Computed values

Compound & Space group & Case & lab value & Functional & Calculated band gap [eV] \\
\hline
tribarium tungstate & R$\bar{3}$, #148 & - & - & GGA-PBEsol & 3.05 \\
Ge$_3$Si$_5$ & Amm2, #38 & -0.8% uniaxial strain along [010] & - & HSE06@PBE & 0.94 \\
ZrSi & Cmmm & - & ZrSi (B27, Pnma): band gap 0 eV (metallic, no gap) & PW91 & 0.00 \\
InGaN2 & P3m1 & +1.5% biaxial strain in the (0001) plane & In0.5Ga0.5N (alloy, wurtzite, P63mc): band gap 1.75 eV (film, 295 K, optical absorption) & GGA-PBEsol & 0.27 \\